Calculated properties

1. Tc₃FeO₁₂ (R3̄c), transition: Néel: r2SCAN fit to orders, Monte Carlo Néel temperature by the fit to orders 15 K
2. Ti₂SF (P6₃/mmc): DFT (PBE) formation energy -1.4 eV per atom
3. Ni₂Gd₃ (P4̄c2): DFT (PBE) largest atomic moment 6.97 μB, magnetisation 0.00 T, size of the spin polarisation at Fermi level 0.0 %, lead of parallel spins over the best other order -1 meV per magnetic atom; vs experimental value: Ni2Gd3 (C2/m): net moment 4.2 μB/atom (at 5 K, by magnetisation, on a polycrystal)
4. AlFeCoO₄ (Imma), start: HSE06: spin-polarised G₀W₀@HSE06 margin from the conduction edge up to the lowest empty d level by G0W0 from HSE06 0.00 eV
5. ZrCuKS₃ (Cmcm): r2SCAN meta-GGA volume 22 Å³ per atom
6. PdK₂F₄ (P4/mmm): r2SCAN+rVV10 density 3.51 g/cm³, energy above competing phases -22 meV/atom, cohesive energy 3.81 eV/atom
7. ZnNaN (P6₃mc): r2SCAN meta-GGA formation energy -0.1 eV per atom
8. VTaBa₃O₈ (P3̄), gap: HSE06, wavelength: 589, thickness: 500: an independent-particle absorption spectrum (r2SCAN, shifted to HSE06's gap) calculated height of the onset of absorption above the band gap 0.40 eV, refractive index at 589 nm 2.05, birefringence at 589 nm 0.015
9. Ag₁₃Mg₇ (P2/m): r2SCAN meta-GGA formation energy -0.1 eV per atom
10. Sn₂Cu₄Sr (I4/mcm): r2SCAN meta-GGA formation energy -0.2 eV per atom
11. TlBiCdSe3 (R3m): HSE06 hybrid DFT calculated least direct gap 1.15 eV
12. Ga₂Au₂Sr (P4/nmm): r2SCAN meta-GGA bulk modulus 78 GPa